Relaxed structures from a DFT study of interstitial Zn in BN (P63/mmc)

They can include metastable forms and reference structures, such as a clean host or a free molecule. Learned potentials proposed many of the starting structures, and made any amorphous part.

A periodic cell (B48N48Zn, charge +1, net moment 1 μB), relaxed in r2SCAN+rVV10 with forces of up to 0.31 eV/Å left:
97
Lattice="3.7508 -6.4965 6.5286 -7.5016 0 6.5286 -5.001 -8.662 0" pbc="T T T"
N -6.242 -7.943 1.546
N 0.014 -1.452 1.537
B -1.24 -0.728 1.534
B -3.735 -9.39 1.55
N -3.738 -7.946 1.552
B -4.99 -7.22 1.554
B -2.489 -7.222 1.615
N -4.994 -5.776 1.611
N -2.489 -5.782 1.612
B -3.739 -5.058 1.615
B -1.239 -5.059 1.63
N -3.74 -3.616 1.634
N -1.239 -3.617 1.584
B -2.49 -2.893 1.586
B 0.012 -2.898 1.57
N -2.492 -1.449 1.563
B -5.007 -10.126 4.478
N -6.269 -9.379 4.488
N -3.753 -9.38 4.548
N -5.01 -11.551 4.641
B -6.282 -7.915 4.557
B -3.744 -7.919 4.594
N -5.013 -7.205 4.604
B -7.529 -10.106 4.68
B -3.757 -12.271 4.791
N -2.511 -11.543 4.834
B -2.498 -10.107 4.757
N -8.76 -9.377 4.821
B -8.766 -7.933 4.839
N -7.514 -7.209 4.759
N -2.511 -7.212 4.785
B -5.013 -5.758 4.795
B -2.512 -5.765 4.837
B -1.265 -3.607 4.751
N -2.511 -2.879 4.77
N -1.266 -9.378 4.907
B -1.261 -7.934 4.895
B -7.512 -5.766 4.902
B -0.013 -5.766 4.921
N -6.259 -5.049 4.914
N -3.762 -5.046 4.852
N -1.263 -5.043 4.864
N 1.237 -5.044 4.917
B -3.764 -3.601 4.869
N -5.009 -2.881 4.941
B -5.011 -1.438 4.93
N -0.016 -7.21 4.98
B -6.259 -3.604 4.984
Zn -5.117 -8.873 6.545
B -3.74 -13.718 8.147
N -9.986 -10.113 8.141
B 0.011 -7.223 8.149
N -6.237 -3.621 8.145
N -8.737 -7.947 8.249
N -1.241 -7.947 8.241
N -7.491 -5.786 8.244
N 0.011 -5.779 8.162
B -6.242 -5.061 8.247
B -1.236 -5.062 8.238
N -3.736 -3.617 8.233
B -4.987 -2.897 8.17
N -6.236 -12.278 8.319
N -3.741 -12.273 8.257
B -7.49 -11.564 8.331
B -2.487 -11.555 8.26
B -8.744 -9.392 8.275
B -1.233 -9.389 8.262
N -4.989 -5.781 8.347
N -2.488 -5.784 8.276
B -3.735 -5.059 8.283
B -4.987 -11.572 8.405
N -7.496 -10.117 8.432
N -2.484 -10.112 8.379
B -7.507 -7.221 8.361
B -2.478 -7.221 8.352
N -3.735 -7.945 8.539
B -4.985 -7.205 8.535
N -4.99 -10.12 8.608
B -6.266 -9.401 8.608
B -3.716 -9.396 8.568
N -6.247 -7.944 8.565
B -7.511 -14.431 11.506
N -8.762 -13.708 11.501
N -6.259 -13.709 11.478
B -8.761 -12.266 11.47
B -6.261 -12.266 11.519
N -7.513 -11.543 11.52
N -5.009 -11.546 11.54
B -7.514 -10.101 11.521
N -2.508 -7.212 11.52
B -5.012 -5.766 11.51
B -5.011 -10.102 11.574
N -6.263 -9.378 11.568
N -3.758 -9.378 11.568
B -6.265 -7.932 11.558
B -3.761 -7.934 11.563
N -5.013 -7.21 11.556

A periodic cell (B48N48Zn, charge -1, net moment 1 μB), relaxed in r2SCAN+rVV10 with forces of up to 0.31 eV/Å left:
97
Lattice="3.7508 -6.4965 6.5286 -7.5016 0 6.5286 -5.001 -8.662 0" pbc="T T T"
B -1.241 -5.075 1.625
B 0.024 -2.915 1.616
B -3.736 -9.408 1.719
B -2.493 -7.239 1.737
N -2.493 -5.794 1.724
N -3.743 -3.628 1.713
N -1.236 -3.632 1.655
B -2.488 -2.908 1.706
N -2.492 -1.466 1.731
N 0.016 -1.472 1.733
N -6.246 -7.964 1.806
N -3.74 -7.965 1.802
B -4.996 -7.238 1.786
N -5 -5.788 1.796
B -3.747 -5.071 1.755
B -1.239 -0.745 1.757
N -3.72 -5.076 4.738
B -7.472 -10.132 4.838
N -6.218 -9.411 4.842
B -6.216 -7.967 4.817
B -3.712 -7.974 4.807
N -4.965 -7.249 4.772
N -2.463 -7.25 4.808
B -4.97 -5.799 4.77
B -2.468 -5.799 4.804
N -6.228 -5.077 4.768
B -6.226 -3.632 4.829
B -3.726 -3.632 4.781
N -4.98 -2.9 4.799
N -2.47 -2.91 4.787
B -4.967 -10.137 4.884
N -8.725 -9.407 4.909
N -3.712 -9.421 4.882
B -1.211 -7.969 4.906
N -7.47 -7.247 4.867
B -7.473 -5.803 4.854
N -1.218 -5.076 4.856
B -1.22 -3.635 4.858
B -4.983 -1.46 4.939
N -4.97 -11.575 4.95
B -2.465 -10.151 4.999
N -1.218 -9.419 4.973
B -8.722 -7.965 4.975
N 0.034 -7.247 5.004
B 1.285 -7.977 5.129
B 0.027 -5.794 5.056
N -6.228 -0.743 5.142
B -3.735 -12.309 5.157
N -2.466 -11.589 5.177
N -9.961 -7.246 5.161
B 2.535 -5.809 5.201
N 1.24 -5.071 5.297
B -1.207 -12.303 5.353
N -5.035 -5.812 7.534
N -2.447 -5.81 7.688
N -3.738 -3.574 7.665
B -5.007 -7.23 7.781
B -6.252 -5.084 7.796
B -3.74 -5.061 7.845
B -7.498 -11.557 7.885
N -3.744 -7.949 7.917
B -2.476 -7.229 7.878
B -1.239 -5.083 7.936
B -4.978 -2.894 7.891
N -6.249 -12.29 8.004
N -7.491 -10.115 8.038
B -6.244 -9.394 8.049
N -6.248 -7.954 7.97
N -7.501 -5.795 8.005
N -6.235 -3.635 7.954
B -5.003 -11.568 8.138
N -9.99 -10.121 8.109
N -4.996 -10.118 8.108
B -8.741 -9.4 8.113
B -3.746 -9.386 8.088
N -1.239 -7.961 8.084
B -7.497 -7.237 8.052
B -3.746 -13.738 8.248
N -3.752 -12.289 8.248
N -2.498 -10.115 8.197
B -1.243 -9.398 8.184
N -8.744 -7.956 8.188
B 0.009 -7.238 8.171
N 0.008 -5.796 8.155
B -2.503 -11.561 8.273
Zn -4.26 -5.387 9.807
N -4.972 -11.579 11.471
B -4.973 -10.134 11.501
N -3.721 -9.413 11.482
B -6.215 -12.3 11.633
B -7.472 -10.143 11.58
N -6.225 -9.424 11.553
N -7.465 -11.58 11.712
B -3.735 -7.98 11.689
B -7.46 -14.456 11.864
N -4.982 -7.291 11.859
N -8.687 -13.729 12.13

A periodic cell (B48N48Zn), relaxed in r2SCAN+rVV10 with forces of up to 0.12 eV/Å left:
97
Lattice="3.7508 -6.4965 6.5286 -7.5016 0 6.5286 -5.001 -8.662 0" pbc="T T T"
B -1.252 -5.087 1.525
B -2.503 -7.258 1.595
N -2.504 -5.812 1.579
N -1.255 -3.639 1.572
B -0.001 -2.918 1.568
B -3.751 -9.421 1.652
N -3.755 -7.978 1.695
B -3.753 -5.093 1.691
N -3.75 -3.647 1.724
B -2.501 -2.918 1.727
N -0.004 -1.477 1.691
N -5.002 -5.817 1.821
B -4.999 -7.261 1.874
N -2.501 -1.479 1.927
B -1.242 -0.762 1.922
N -6.236 -7.987 2.095
N 1.285 -5.061 4.2
B 0.013 -5.795 4.384
B -3.733 -12.29 4.479
N 0.008 -7.252 4.457
N -1.251 -5.071 4.485
N -4.986 -11.578 4.646
N -2.49 -11.574 4.67
B -1.239 -7.964 4.655
B -2.489 -5.797 4.702
B -1.244 -3.633 4.654
B -4.987 -10.14 4.846
B -2.49 -10.131 4.774
N -3.738 -9.411 4.847
N -1.239 -9.405 4.775
N -2.486 -7.241 4.752
B -3.735 -7.965 4.881
N -3.733 -5.08 4.878
B -3.737 -3.637 4.919
N -2.482 -2.919 4.882
B -7.487 -10.139 5.003
N -6.233 -9.419 5
B -6.236 -7.971 5.045
N -4.984 -7.245 4.993
B -4.985 -5.8 4.976
N -6.238 -5.076 5.019
B -6.243 -3.631 4.986
N -4.989 -2.913 4.988
B -4.994 -1.468 5.02
N -8.74 -9.417 5.085
B -8.747 -7.968 5.084
N -10.004 -7.241 5.067
N -7.49 -7.246 5.097
B -7.492 -5.799 5.056
Zn 0.659 -5.457 6.547
B -7.498 -7.259 8.039
N -7.5 -5.812 7.999
N -4.985 -5.816 8.026
B -6.243 -5.09 8.011
N -6.25 -3.641 8.01
N -10.001 -10.145 8.108
B -8.746 -9.427 8.109
N -8.751 -7.982 8.078
N -6.244 -7.986 8.068
B -4.991 -7.261 8.081
N -3.741 -3.652 8.143
B -4.994 -2.927 8.075
B -7.491 -11.597 8.248
N -7.494 -10.153 8.163
B -6.243 -9.43 8.167
N -3.741 -7.984 8.181
B -3.736 -5.097 8.158
N -4.996 -10.155 8.282
N -2.498 -10.15 8.321
B -3.746 -9.427 8.263
B -1.247 -9.423 8.323
B -2.496 -7.261 8.323
B -2.498 -11.59 8.444
N -1.247 -7.98 8.424
N -2.492 -5.816 8.35
N -6.247 -12.319 8.456
B -4.996 -11.588 8.479
N -3.745 -12.302 8.64
B -0.005 -7.264 8.617
B -1.255 -5.101 8.591
B -3.75 -13.759 8.714
N -5.024 -14.493 8.892
B -4.983 -5.791 11.027
B -6.242 -7.966 11.14
N -4.991 -7.235 11.161
N -8.747 -13.738 11.267
B -8.743 -12.293 11.297
N -6.243 -9.4 11.338
N -7.497 -11.571 11.44
B -7.493 -10.127 11.359
B -3.748 -7.957 11.371
B -7.502 -14.457 11.461
B -6.248 -12.293 11.54
B -4.996 -10.125 11.454
N -3.745 -9.401 11.457
N -2.497 -7.24 11.478
N -4.995 -11.568 11.554
